First-principles data

Experimentally, ZrS2 (P-3m1) has a band gap of 1.68 eV (1T).
Q: What does HLE17 give for 1T-ZrS2 (P-3m1) (based on the r²SCAN-rVV10 crystal structure)?
A: The theoretical band gap is 1.2 eV.

Task: estimate the revPBE result for La4FeSb2S10 (Pbcm).
Answer: formation energy -1.3 eV per atom

Task: estimate the optB88-vdW result for CrP4 (C2/c).
Answer: spin moment of Cr 0.00 μB

Q: What does B3LYP give for Ce15B8N25 (R-3c)?
A: The formation energy is -1.4 eV per atom.

In experiments on CuZn (Pm-3m), the bulk modulus is 116.2 GPa (298 K, adiabatic).
Task: estimate the r2SCAN+rVV10 result for beta-brass (CuZn).
Answer: bulk modulus 142 GPa

As measured, CuInS2 (I-42d) has a highest zone-centre phonon of 328 cm⁻¹ (infrared spectroscopy).
Task: estimate the LAK result for roquesite (CuInS2) (remark: without LO-TO splitting).
Answer: highest zone-center phonon 314 cm⁻¹

Measurements on LaCu2 (P6/mmm) find a volume of 20.76 Å³/atom (diffraction).
Q: What does revPBE give for LaCu2 (P6/mmm)?
A: The volume is 22 Å³ per atom.

Task: estimate the DFT-PBE result for BaSm2CuO5 (Pnma) (remark: of the electrons alone, at long wavelengths).
Answer: refractive index 2.57 and birefringence 0.517

As measured, Ni (Fm-3m) has a C44 of 123.5 GPa (single crystal, 298 K).
Task: estimate the r2SCANh result for Ni.
Answer: elastic constant C33 316 GPa, elastic constant C44 133 GPa and elastic constant C66 133 GPa

As measured, NiS2 (Pa-3) has a volume of 15.33 Å³/atom (diffraction).
Task: estimate the HSE06+D3 result for pyrite-type NiS2 (remark: D3 may have made this false).
Answer: volume 15 Å³ per atom

Q: What does HSE06+D3 give for Ba2ZnV2O8 (P2_1/c)?
A: The theoretical band gap is 5.3 eV.

Task: estimate the r2SCANh result for cubic perovskite BaIrO3.
Answer: spin moment of Ir 0.46 μB

Measurements on AgInTe2 (I-42d) find a = 6.419, c = 12.58 Å.
Task: estimate the DFT-PBE result for chalcopyrite AgInTe2.
Answer: lattice constant a 6.569 Å and lattice constant c 12.997 Å

Measurements on Mg48Si34O85(OH)62 (Pm) find a formation enthalpy of -70942 kJ/mol (antigorite, 298 K, natural sample A, slight iron content, drop solution calorimetry).
Q: What does BLYP give for Mg48Si34O85(OH)62 (Pm)?
A: The formation energy is -2.3 eV per atom.

Q: What does r2SCAN+rVV10 give for Sc5Ga3 (P6_3/mcm)?
A: The volume is 21 Å³ per atom.

In the lab, FeF2 (P42/mnm) shows a bulk modulus of 100 GPa.
Q: What does B3LYP give for rutile FeF2 (P4_2/mnm)?
A: The bulk modulus is 100 GPa.

In the lab, PrNi5 (P6/mmm) shows a formation enthalpy of -160.6 kJ/mol (CaCu5 type).
Task: estimate the DFT (LDA) result for PrNi5 (P6/mmm).
Answer: formation energy -0.3 eV per atom

Q: What does DFT (r2SCAN) give for AgAuTe4 (P2/c) (remark: the same as without the splitting, since it is a metal in r²SCAN)?
A: The highest phonon at Γ with LO-TO splitting is 170 cm⁻¹.

Task: estimate the r2SCANh result for TiBr2 (P-3m1).
Answer: theoretical band gap 2.1 eV

Q: What does revPBE+D3 give for Ag5SbS4 (Cmc2_1)?
A: The formation energy is -0.1 eV per atom.

Task: estimate the DFT (r2SCAN) result for orthorhombic VIr.
Answer: formation energy -0.6 eV per atom

Task: estimate the SCAN result for W5B21 (P6_3/m).
Answer: lattice constant a 8.930 Å and lattice constant c 6.346 Å

Experimentally, Ba3ZnSb2O9 (P63/mmc) has a static permittivity of 13 (ceramic, at 7.7 GHz).
Q: What does HSE06+D3 give for Ba3ZnSb2O9 (P63/mmc)?
A: The static dielectric constant is 19.

Experimentally, SrSn2Se4 (Fdd2) has a volume of 28.99 Å³/atom (293 K, diffraction).
Q: What does MS2 give for SrSn2Se4 (Fdd2) (remark: it relaxed far from the starting structure)?
A: The volume is 30 Å³ per atom.

When Mg2Ge (Fm-3m) is measured, a = 6.38 Å (300 K).
Task: estimate the AM05 result for cubic Mg2Ge.
Answer: lattice constant a 6.370 Å

In the lab, Zn2P2S6 (C2/m) shows a = 5.97 Å (on the paper's own axes).
Q: What does BEEF-vdW give for Zn2P2S6 (C2/m)?
A: The lattice constant a is 6.053 Å, the lattice constant b is 10.469 Å, the lattice constant c is 7.175 Å and the cell angle β is 106.46 degrees.

Experiment gives OsO2 (P42/mnm) a volume of 10.75 Å³/atom (diffraction).
Task: estimate the hybrid DFT (HSE06) result for OsO2 (P42/mnm).
Answer: volume 11 Å³ per atom

As measured, CsF (Fm-3m) has a formation enthalpy of -530.8 kJ/mol (B1, 298 K).
Q: What does DFT (r2SCAN) give for rock-salt CsF (Fm-3m)?
A: The formation energy is -2.9 eV per atom.

Experimentally, K2CrO4 (Pnma) has a refractive index of 1.722 (tarapacaite, α, orthorhombic, single crystal, at 589 nm).
Task: estimate the HSEsol result for K2CrO4 (Pnma) (remark: of the electrons alone, at long wavelengths).
Answer: refractive index 1.63 and birefringence 0.0190

Measurements on KGaSnSe4 (γ, cubic, Pa-3) find a band gap of 2.1 eV.
Task: estimate the HISS result for KGaSnSe4 (I222) (on the r2SCAN+rVV10 structure).
Answer: theoretical band gap 3.0 eV

Q: What does HSE06+D3 give for CaGeO3 perovskite (Pnma)?
A: The theoretical least direct gap is 4.31 eV.

In the lab, Os (P63/mmc) shows a C33 of 819.9 GPa (single crystal, 300 K), a C44 of 270 GPa (single crystal) and a C66 of 268 GPa (single crystal).
Task: estimate the HSEsol result for Os (P63/mmc).
Answer: elastic constant C33 999 GPa, elastic constant C44 314 GPa and elastic constant C66 306 GPa